Compound & Space group & Case & Functional & Remark & Maximum zone-center phonon frequency (no LO-TO splitting) [1/cm] & experimental value \\
\hline
ScBN$_{2}$ & Cm, #8 & - & PET-OMAD-S (machine-learned potential) & without LO-TO splitting & 1720 & - \\
InTlNSb & P3m1 & - & PBE+D3(BJ) & without LO-TO splitting & 488 & - \\
Nb$_{3}$Al$_{4}$C$_{6}$ & R-3m, #166 & - & PET-OMat-S (machine-learned potential) & without LO-TO splitting & 785 & - \\
ordered Cd$_{0.5}$Zn$_{0.5}$Se & R3m, #160 & - & PBEsol & without LO-TO splitting & 226 & - \\
MoZrO$_{4}$ & P2$_{1}$, #4 & - & PET-OMAD-S (machine-learned potential) & without LO-TO splitting & 690 & - \\
Al$_{8}$Zn$_{4}$Y & I4/mmm, #139 & - & PET-OMat-S (machine-learned potential) & without LO-TO splitting & 296 & - \\
Na2NiO2 & Immm & +1% uniaxial strain along [100] & PBEsol & without LO-TO splitting & 593 & - \\
Ca$_{2}$Si$_{2}$AsP$_{2}$Cl$_{3}$ & Cm, #8 & - & MACE-MPA-0 (machine-learned potential) & without LO-TO splitting & 435 & - \\
ordered Sc$_{0.5}$Al$_{0.5}$N & P4/mmm, #123 & - & PET-OMat-S (machine-learned potential) & without LO-TO splitting & 630 & - \\
Cs$_{2}$GeI$_{6}$ & Fm-3m, #225 & - & PBEsol & without LO-TO splitting & 163 & - \\
L10 AuAg & P4/mmm & - & SevenNet-l3i5 (machine-learned potential) & without LO-TO splitting & 149 & - \\
indium(III) nitride (InN) & - & -0.75% biaxial strain in the (10-10) plane & GFN1-xTB (tight binding) & without LO-TO splitting & 436 & InN (F-43m): highest zone-centre phonon = 457 cm⁻¹ (film, Raman scattering) \\
tungsten disulphide (WS$_{2}$) & P6$_{3}$/mmc, #194 & +4.5% biaxial strain in the (0001) plane & PBE+D3(BJ) & without LO-TO splitting & 415 & unstrained WS2 (P63/mmc): highest zone-centre phonon = 438.3 cm⁻¹ (powder, 300 K, infrared reflectance) \\
VHfSe$_{4}$ & Cmmm, #65 & - & PET-OMat-S (machine-learned potential) & without LO-TO splitting & 267 & - \\
Al$_{2}$CoMo & P4/mmm, #123 & - & MACE-MPA-0 (machine-learned potential) & without LO-TO splitting & 310 & - \\
germanium monoselenide (GeSe) & - & nanosheet, +2% biaxial strain in its plane & LDA & without LO-TO splitting & 244 & - \\
Ti4IrPd3 & P4/mmm & - & MACE-MPA-0 (machine-learned potential) & without LO-TO splitting & 255 & - \\
Al3In & I4/mmm & +2% biaxial strain in the (001) plane & PBEsol & doubtful: the k-mesh, or the interpolation on it, may be too coarse; without LO-TO splitting & 253 & - \\
InGaAl4N6 & Cm & - & SevenNet-l3i5 (machine-learned potential) & without LO-TO splitting & 750 & - \\
InAlNSb & P3m1 & +2% uniaxial strain along [0001], other dimensions held & PBE & without LO-TO splitting & 628 & - \\
OsTaLi$_{2}$O$_{6}$ & R3, #146 & - & MACE-MPA-0 (machine-learned potential) & without LO-TO splitting & 821 & - \\
BYNO (Ba$_{2}$YNbO$_{6}$) & Fm-3m, #225 & -3% uniaxial strain along [111] & MACE-MPA-0 (machine-learned potential) & without LO-TO splitting & 783 & unstrained Ba2YNbO6 (Fm-3m): highest zone-centre phonon = 806 cm⁻¹ (powder, Raman) \\
silicon (Si) & - & - & PET-OMat-S (machine-learned potential) & without LO-TO splitting & 506 & highest zone-centre phonon = 519.5 cm⁻¹ (diamond, Raman) \\
BiAuS$_{2}$ & P3m1, #156 & - & PET-OMat-S (machine-learned potential) & without LO-TO splitting & 271 & - \\